According to HSE, La3Bi6SbAs2 in C2/m has a computed band gap E_g of 0.0 eV. According to r²SCAN, ZnCuAgGeTe4 in I-4 has a computed band gap E_g of 0.0 eV. At the HSE06+D3 level, HfAs2O6F2 in P-3m1 (keeping the HfP2O6F2 lattice) (remark: doubtful: two programs disagree under rVV10) shows a computed band gap E_g of 6.2 eV. According to GGA-PBEsol, InPdAgLa in R3m has a computed band gap E_g of 0.0 eV. At the GGA-PBEsol level, CdPd2Pt in P4/mmm (keeping the PtPd2In lattice) shows a computed band gap E_g of 0.0 eV. At the r²SCAN level, In2AlP2As in I-4m2 shows a computed band gap E_g of 1.4 eV. According to r²SCAN, RbCl2 in I4/mmm has a computed band gap E_g of 2.8 eV. According to optPBE-vdW, AuCsH3 in I4/mmm has a computed band gap E_g of 2.9 eV. According to HSE06+D3(BJ), SiP in P-3m1 has a computed band gap E_g of 1.0 eV. Measurements on SiP (Cmc21) find a band gap of 1.71 eV. According to optB88-vdW, InGaI6 in C2 has a computed band gap E_g of 0.9 eV. According to Hartree-Fock, lutetium niobate (LuNbO4) in Pban has a computed band gap E_g of 14.2 eV. According to BLYP, AgSbO2 in Pnma has a computed band gap E_g of 1.2 eV. At the revPBE0 level, Ge2N2O in Cmc21 (+3% uniaxial strain along [010]) shows a computed band gap E_g of 5.2 eV. At the r2SCAN+D3(BJ)-ATM level, ZnCu2SiSeSTe2 in Cm shows a computed band gap E_g of 0.5 eV. At the LDA level, Au2VNb2 in Fmmm shows a computed band gap E_g of 0.0 eV. At the HSE12s level, NbHf in Fd-3m shows a computed band gap E_g of 0.0 eV. Measurements on NbHf (phase not stated) find a band gap of 0 eV (a metal, no gap). According to r²SCAN, WC-type zirconium monotelluride (ε = +1.5% along [11-20], all other strain components zero) has a computed band gap E_g of 0.0 eV. According to mBEEF, Er2SbSe in R-3m has a computed band gap E_g of 0.0 eV. According to HISS+SOC, CaAu2GeSe2Te2 in C2 (remark: doubtful: the cells may differ in a second way, such as a distortion that only some of them made, so their differences needn't come from the stated change) has a computed band gap E_g of 2.1 eV. According to EV93, MgBaSO in P21/m (keeping the BaMnSO lattice) has a computed band gap E_g of 3.0 eV. At the SOGGA level, cerium oxyselenide (Ce2O2Se) in P-3m1 shows a computed band gap E_g of 0.0 eV. According to HSE, GaNbTiHf in Cmm2 has a computed band gap E_g of 0.0 eV. At the r²SCAN level, MgNb2Ti in P4/mmm shows a computed band gap E_g of 0.0 eV. According to HSE, ZnMg5 in P-62m has a computed band gap E_g of 0.0 eV.